CaLaIn2 (I4/mmm, tetragonal) / LDA (remark: doubtful: it includes the strain energy of another functional's geometry) / formation energy referenced to the I4/mmm phases of CaIn and LaIn: -8.016 meV per atom
Ti3WCN (Imm2, orthorhombic) / PBE / density of states within about 0.2 eV of the Fermi energy: 0.427 states/eV per atom
Cs4Pb4BrCl11 (Pm) / LDA / V/N: 30.4 Å^3/atom
cubic LaFeO3 (Pm-3m) / PBE / computed electronic band gap: 0.00 eV
CaZrO3 (Imma) / rigid-ion Morse (force field) / compression modulus: 187 GPa [measured: CaZrO3 (Pnma): bulk modulus 154 GPa (high-pressure diffraction)]
Al6P4SbAs (Cm, monoclinic) / PBEsol / enthalpy of formation: -0.45 eV atom⁻¹
Ga6AlIn5As3Sb9 (Cm, monoclinic) / PET-OMat-S (machine-learned potential) / V/N: 31.0 Å^3/atom
Nb2AsP (010) surface (Imm2, orthorhombic), thickness t = 5.1 Å / LDA / workfunction: 4.66 eV
InAl3As4 (I4/mmm, tetragonal) / MACE-MPA-0 (machine-learned potential) / V/N: 19.8 Å^3/atom
TiSnSe4 (P2/m, monoclinic), atomically thin sheet, 4 monolayers / PBE / DOS at the Fermi level: 0.285 states/eV per atom
MnO2 (P42nm) / PBEsol / largest local magnetic moment (spin contribution): 2.437 Bohr magnetons [measured: MnO2 (rutile, P42/mnm): ordered moment 2.34 μB (for Mn, neutron scattering)]
K2ReICl5 (I4mm, tetragonal) / PBE / V/N: 30.9 Å^3/atom